## Mg₂Si (space group Fm3̄m), P = 3 GPa
revTPSS results
volume: 20 Å³ per atom
lab value: Mg2Si (Fm-3m) at ambient pressure: volume = 21.22 Å³/atom (diffraction)

## PtGe2 (space group Fm-3m)
DFT-r2SCAN results
volume: 18 Å³ per atom
lab value: PtGe2 (Pnnm): volume = 17.39 Å³/atom (diffraction)

## Rb2AgF5 (space group P4/mmm)
SevenNet-l3i5 (machine-learned potential) results
remark: without LO-TO splitting
top optical phonon: 458 cm⁻¹

## LaLuS3 (space group Cmcm)
MACE-MPA-0 (machine-learned potential) results
volume: 24 Å³ per atom

## CaAuAl (space group P4/nmm)
r2SCAN+SOC results
volume: 22 Å³ per atom

## YSAt (space group P21/m), on the lattice of BiSAt
DFT-r2SCAN results
lowest optical phonon at the zone centre (negative if imaginary): 41.47 cm⁻¹
mean electronic relative permittivity: 4.324
long-wavelength refractive index (mean over directions): 2.079

## MgHfCu2 (space group P4/mmm)
DFT-r2SCAN results
volume: 16 Å³ per atom

## NiCu₄ (space group I4/m), (001)-plane biaxial strain: -1.2%
DFT-r2SCAN results
lattice constant a: 5.537 Å
lattice constant c: 3.621 Å
density: 9.361 g/cm³
mean distance to the nearest neighbour: 2.470 Å
shortest distance from Cu to its first shell of neighbours: 2.469 Å
longest distance from Cu to its first shell of neighbours: 2.526 Å

## Ca4Nb2S9 (space group P63/m)
DD-RSH-CAM results
calculated band gap: 2.9 eV

## Ti₂Cu₅Pd (space group I4/mmm)
PET-OMat-S (machine-learned potential) results
energy of formation: 0.0 eV per atom

## Ca2MnI6 (space group P-31m)
HLE17 results
largest spin moment on one atom: 4.563 μB

## Pb₅Se₄Te (space group R3m)
DFT-r2SCAN results
density: 6.207 g/cm³
mean distance to the nearest neighbour: 2.880 Å
lattice constant a: 4.223 Å
lattice constant c: 76.86 Å
mean distance from the Pb site to its 4 nearest neighbours: 3.059 Å

## GaB2P3 (space group P3m1)
DFT-r2SCAN results
remark: without LO-TO splitting
top optical phonon: 767 cm⁻¹

## Ti₄Al₃ (space group P6/mmm)
DFT-r2SCAN results
lattice constant a: 5.148 Å
lattice constant c: 4.932 Å
density: 3.997 g/cm³
mean distance to the nearest neighbour: 2.574 Å
shortest distance from Al to its first shell of neighbours: 2.574 Å
longest distance from Al to its first shell of neighbours: 2.898 Å

## Zr₂W (space group C2/m), in the unit cell of Ti₂W
SevenNet-l3i5 (machine-learned potential) results
lowest optical phonon at the zone centre (negative if imaginary): 101.0 cm⁻¹

## CaNiF₆ (space group R3̄), +1.5% strain applied along the [11̄00] axis
DFT-HSE06 results
calculated band gap: 4.3 eV